Simulation summary

Q: What does r2SCAN+rVV10 give for a neutral Al_Ge center (site 1 of 2) in Al2Ge2O7 in P21/m (44 atoms per supercell)?
A: The theoretical maximum bandgap in the neighbourhood of the Fermi energy is 2.769 eV and the theoretical energy separation between the highest filled and lowest empty states is 1.050 eV.

Q: What does DFT-r2SCAN give for MnIn2SnO6 in R-3 (remark: not the ground state)?
A: The lattice parameter a is 5.496 Å and the c-axis length is 14.85 Å.

In experiments on GeSe (Pnma), the band gap is 1.13 eV (single crystal, room-temperature absorption).
Task: estimate the DFT-HSE06 result for alpha-GeSe.
Answer: theoretical maximum bandgap in the neighbourhood of the Fermi energy 1.432 eV and theoretical energy separation between the highest filled and lowest empty states 1.432 eV

Task: estimate the DFT (LDA) result for the (100) surface of CrGeO4 in I41md (9.3 Å film) (remark: doubtful: it includes the strain energy of another functional's geometry).
Answer: specific surface energy 1.33 J m⁻²

Task: estimate the DFT-PBEsol result for Rh3Li2NaS6 in R-3 (remark: doubtful).
Answer: low-frequency dielectric constant 18.0

Task: estimate the BLYP result for a neutral Ge_i center in SnPt6Ba2Ge in C2/m (30-atom supercell, referenced to the pure elements) (remark: doubtful: it includes the strain energy of another functional's geometry).
Answer: energy of formation 1.16 eV

Q: What does PBEsol+DMFT give for CoLa3C4 in P-1?
A: The max. long-lived d moment (PM state) is 0.045 μ_B, the max. instantaneous d moment is 1.406 μ_B and the m*/m_band is 1.048.

Experiment gives bulk SnSrO3 (Pnma) a band gap of 4.16 eV.
Q: What does HISS give for the SnSrO3(110) surface in Cmcm (d_slab = 9.2 Å)?
A: The theoretical Eg is 4.20 eV.